Simulation summary

(310) Th4B2C5 surface in C2/m, no. 12 by r2SCAN → surface energy 1.2 J/m2
Sc2BiTe in P63/mmc, no. 194 by r²SCAN, from the Fermi surface → mean plasma frequency 3.07 eV
(0001) LaPt2B surface in P6222, no. 180 by r2SCAN → surface energy 1.3 J/m2
CdTe by HSE06 → computed least direct gap 1.56 eV; vs lab value: band gap 1.5 eV (zinc blende)
Ca6ZrO8 in Fm-3m, no. 225 by r2SCAN → computed least direct gap 4.63 eV
Sr4V4O11 in Pm, no. 6 by r²SCAN+U, with HSE06's ε∞ → highest vibration at Γ, with the longitudinal shift 790 cm⁻¹, static birefringence 2.00
NiVTe2 in Pmna by r²SCAN+rVV10 → shear modulus 18 GPa, Young's modulus 46 GPa
Tl2TeI6 in P21/c, no. 14 by r²SCAN+rVV10 → shear modulus 6 GPa, Young's modulus 15 GPa
(121) MgCd4Se5 surface in I-4, no. 82 by r²SCAN+rVV10 → surface energy 0.7 J/m2
Hf6ON2 in P-31m, no. 162 by the bands' velocities (r²SCAN, with PBEsol's spin-orbit correction) → plasma energy in r2SCAN, with any correction for spin-orbit coupling 2.33 eV
Ag2S in Cmcm by r²SCAN+rVV10 → density 7.09 g/cm³, energy above competing phases -46 meV/atom, cohesive energy 3.25 eV/atom; vs lab value: Ag2S (P21/c): cohesive energy 3.03 eV per atom (heats of formation); Ag2S (α, monoclinic, P21/c): density 7.23 g/cm³
(0001) V2CAs surface in P63/mmc, no. 194 by r2SCAN → surface energy 1.5 J/m2
GaS in R3m, no. 160 by r²SCAN with the gap of HSE06, with independent particles → highest principal long-wave refractive index 2.53, energy of the single oscillator that stands for its dispersion 6.4 eV
In3AsP2 in Cc, no. 9 by a calculation of effective masses (r²SCAN on HSE06's structure, without spin-orbit coupling) → holes' distance to the next band at their edge 0.01 eV
ZnMnCr4S8 in F-43m by r2SCAN → density 3.83 g/cm³, cohesive energy 4.11 eV/atom
ZrNiCuZn in F-43m, no. 216 by r2SCAN → volume 14 Å³/atom
(401) SrPd3Bi2 surface in C2/m, no. 12 by r²SCAN+rVV10 (remark: perhaps lowered by a distortion) → surface energy 0.9 J/m2
TiVO3 in R3c, no. 161 by Meep, on r²SCAN+U with the gap of HSE06 → wire-grid extinction ratio at 248 nm 9.9 dB, wire-grid transmittance at 248 nm 70 %
KLiTe in P4/nmm, no. 129 by DD-RSH-CAM with spin-orbit coupling → computed excess of the least direct gap over the band gap by DD-RSH-CAM 0.00 eV
Ca3MgFe2(CO3)6 in P-1 by r²SCAN+U → volume 11 Å³/atom
(100) Cu2ZnGeTe2S2 surface in C2, no. 5 by r2SCAN → surface energy 0.4 J/m2
Hf3Zr2Si4 in P21/c, no. 14 by r2SCAN → share of the positive part of the expansion at 300 K that modes with a negative Grüneisen parameter cancel, by r2SCAN 0.00 %, mean linear thermal expansion at 300 K in the full quasi-harmonic approximation by r2SCAN 7.6 10⁻⁶/K, mismatch between 21 × 10⁻⁶/K and the mean linear thermal expansion at 300 K by r2SCAN 13.7 10⁻⁶/K
GdNi7O12 in Im-3, no. 204 by PBEsol, harmonic → lowest optical phonon at Γ (negative if imaginary) by PBEsol 123 cm⁻¹, highest phonon at Γ without the LO shift by PBEsol 645 cm⁻¹, lowest phonon among the waves that double the cell (negative if imaginary) by PBEsol 76 cm⁻¹, most imaginary phonon (negative, or 0 if there is none) by PBEsol 0 cm⁻¹, top of the phonon spectrum by PBEsol 645 cm⁻¹, mean phonon frequency by PBEsol 363 cm⁻¹
hexagonal Li2O2 in P63/mmc by HSE06 → computed band gap 4.7 eV; vs lab value: optical gap 3.0 eV (powder, 295 K, UV/Vis diffuse reflectance)
Th5As4Te in C2/m, no. 12 by r²SCAN+rVV10 → density 9.51 g/cm³, energy above competing phases 10 meV/atom, cohesive energy 6.18 eV/atom, states at Fermi level 0.64 per eV per atom
Na3MgHP2O8 in P-1 by BSE on r²SCAN → linear dichroism of the P K edge 0.63 Mb, depth of the P K edge's first peak under the conduction band by the Bethe-Salpeter equation 0.8 eV
(0001) Sb4AsTe7 surface in P-3m1, no. 164 by r²SCAN+rVV10 → surface energy 0.2 J/m2
CoNiAs2 in P-3m1, no. 164 by r2SCAN (remark: the magnetic order is undecided) → net magnetic moment 0.0 μB/atom
Ti2CdC MAX phase by PBEsol → volume 15 Å³/atom
CuIn5Te8 in C2, no. 5 by r²SCAN+rVV10 → lattice thermal conductivity in its best direction at 300 K by the Boltzmann equation in r2SCAN 2.87 W/(m K)
Cd8Se7S in F-43m, temperature: 300, carriers: electrons, doping: 19 by r2SCAN → mobility of electrons at 300 K by AMSET along the second-best axis 472 cm²/(V s), share of polar phonons in the pure crystal's scattering of electrons at 300 K 97 %, rate at which polar phonons scatter electrons in the pure crystal at 300 K 32.8 per ps, mobility with 10¹⁹ electrons per cm³ at 300 K by AMSET 470 cm²/(V s), conductivity with 10¹⁹ electrons per cm³ at 300 K by AMSET 753 S/cm, peak power factor with electrons at 300 K by AMSET along the best axis 5.1 μW/(cm K²)
(30-31) NaRh6As4 surface in P-6m2, no. 187 by r2SCAN → surface energy 1.4 J/m2